Calculated properties

According to HSE06@PBE, KAg2PS4 [I-42m] (at 2 GPa) has a computed minimum vertical band gap of 2.442 eV.

According to DFT (PBE), Zn2HfTiO6 [C2/m] (remark: without LO-TO splitting) has a highest Γ-point phonon frequency of 738 1/cm.

At the DFT (PBEsol) level, beta-trisilicon tetranitride shows a static dielectric constant κ of 8.2. In experiments on it, the static permittivity is 7.9 (β, ceramic, 298 K).

At the r2SCAN meta-GGA level, cubic trivanadium silicide shows a cell volume per atom of 12.8 A^3/atom. When it is measured, the volume is 13.24 Å³/atom (diffraction).

At the DFT-LDA level, K3NaCr2O8 [#164] (uniaxially strained by -2% along [0001]) shows a strain-induced change in total energy of 1.783 meV/atom and a uniaxial stress σ (positive in tension) of -2.044 GPa.

According to DFT (PBEsol), FeB2 [P6/mmm] (-2.4% uniaxial strain along [0001]) has a cell volume per atom of 7.0 A^3/atom. When unstrained FeB2 (P6/mmm) is measured, the volume is 8.12 Å³/atom (diffraction).

According to DFT-LDA, WC-type niobium(III) nitride [#187] (under biaxial strain of +0.75% in the (0001) plane) has a minimum optical phonon frequency ω_min at the Γ point (imaginary modes negative) of 533.3 1/cm.

According to DFT (PBEsol), RbLiTa2O6 [#155] (under 10 GPa pressure) has a lattice parameter a of 5.418 Å, a unit cell dimension c of 13.66 Å, a density ρ of 7.893 g cm⁻³, a mean nearest-neighbour distance of 2.050 Å, a shortest Rb–neighbor distance in the first coordination shell of 2.575 Å and a first-shell Rb bond distance (max.) of 2.843 Å.

At the DFT (PBE) level, InPNi2O6 [#146] shows a net magnetic moment μ of 0.00 Bohr magnetons per atom.

According to r2SCAN meta-GGA, Hg2SSe [P-4m2] (remark: without LO-TO splitting) has a highest Γ-point phonon frequency of 224 1/cm.

At the DFT (PBEsol) level, RbBiO2 [#166] shows an elastic tensor component C13 of 44.80 GPa, an elastic tensor component C33 of 116.5 GPa, an elastic tensor component C44 of 33.11 GPa, a Voigt-Reuss-Hill Poisson ratio ν_VRH of 0.281, a speed of sound (longitudinal, polycrystalline) of 4.111 km/s and a shear sound speed (polycrystalline) of 2.271 km/s.

At the DFT (PBE) level, titanium(IV) oxide [#136] (same cell size and shape as SnO2) shows a minimum optical phonon frequency ω_min at the Γ point (imaginary modes negative) of -332.9 1/cm.

According to SevenNet-0+D3(BJ) (machine-learned potential), ordered ZnS0.5Se0.5 [#115] (under biaxial strain of -1.6% in the (001) plane) has a cell volume per atom of 20.8 A^3/atom.

At the r2SCAN meta-GGA level, rocksalt magnesium selenide shows a cell volume per atom of 20.5 A^3/atom.

According to DFT (PBEsol), Pt2Au [#164] (remark: without LO-TO splitting) has a highest Γ-point phonon frequency of 164 1/cm.

At the r2SCAN meta-GGA level, Ga5Al3Se8 [P3m1] (remark: doubtful: it includes the strain energy of another functional's geometry) shows a formation energy of -0.75 eV atom⁻¹.

At the DFT (PBEsol) level, Rb2PdF6 [#225] shows a minimum optical phonon frequency ω_min at the Γ point (imaginary modes negative) of 56.23 1/cm, a ⟨ε∞⟩ of 2.340, a n_avg (long-wavelength limit, mean over directions) of 1.530 and a birefringence Δn (ne − no) of 0.000.

According to DFT (PBEsol), disilicon dinitride oxide [#36] has a formation energy of -1.67 eV atom⁻¹. Measurements on it find a formation enthalpy of -888 kJ/mol (powder, 298.15 K, Knudsen-cell mass spectrometry).

According to PET-MAD-S 1.6+D3(BJ) (machine-learned potential), a freestanding sheet of zinc gallium sulfide has a mean in-plane stiffness (2D Young's modulus) of 115.5 N/m.

At the r2SCAN meta-GGA level, Hg2Zn4Se3Te3 [#156] shows a minimum optical phonon frequency ω_min at the Γ point (imaginary modes negative) of 18.59 1/cm.

At the DFT (PBE) level, Pb3ZrTi2O9 [P4mm] (+0.75% biaxial strain in the (001) plane) shows a lattice parameter a of 3.953 Å, a unit cell dimension c of 13.67 Å, a density ρ of 7.405 g cm⁻³, a mean nearest-neighbour distance of 2.042 Å, a shortest Zr–neighbor distance in the first coordination shell of 1.938 Å and a first-shell Zr bond distance (max.) of 2.075 Å.

At the PBE+D3(BJ) level, Sb2TeSe [P3m1] (+2% biaxial strain in the (0001) plane, other dimensions held) shows a strain-induced change in total energy of 7.723 meV/atom and a mean in-plane normal stress in the tension-positive convention of 2.095 GPa.

According to DFT (PBE), elemental iron [#139] (uniaxially strained by -1.2% along [001]) has a net magnetic moment μ of 0.00 Bohr magnetons per atom. In the lab, Fe (bct, I4/mmm) shows a saturation moment per atom of 2.2 μB (40 K, 0.8 nm film on MgO(001), Au capped, polarised neutron reflection).

At the DFT (PBE) level, B2 AuMn (remark: not the ground state) shows a net magnetic moment μ of 2.08 Bohr magnetons per atom.

At the revPBE+D3(BJ) level, Ba3Ca3GaBiO2 [#115] shows a computed band gap of 0.00 eV.

According to LAK, β-Fe2PO5 [#141] (under 10 GPa pressure) has a DOS within ~0.4 eV of EF of 0.134 states/eV per atom and a maximum local spin moment of 3.918 μB. In the lab, Fe2PO5 (Pnma) at ambient pressure shows an ordered moment of 4.22 μB (for Fe, the larger of two iron sites, at 12.1 K).

At the r2SCAN+rVV10 level, strontium monoxide [#129] (remark: doubtful) shows a directional harmonic mean hole mass ⟨1/mh*⟩⁻¹ of 1.481 m_0.

At the DFT (PBE) level, AgKBr2 [#123] shows a directional harmonic mean hole mass ⟨1/mh*⟩⁻¹ of 2.241 m_0.

At the HSE06 hybrid DFT level, Li3AgAuBr5 [#44] shows a computed band gap of 2.01 eV.

At the mBJ level, SnSiO4 [P2] shows an electron effective mass m* of 0.65 m_0.

According to DFT (PBEsol), LaInGa [P-6m2] (+0.75% biaxial strain in the (10-10) plane) has a DOS within ~0.2 eV of EF of 0.551 states/eV per atom, an average electron speed at the Fermi level of 4.990 10⁵ m/s, a strain-induced change in total energy of 0.978 meV/atom and a mean in-plane normal stress in the tension-positive convention of 0.928 GPa.

According to GFN1-xTB (tight binding), GaAlP2 [Pmm2] has a total energy minus that of the Pm configuration in which 44% of pairs are unlike of -8.284 meV/atom.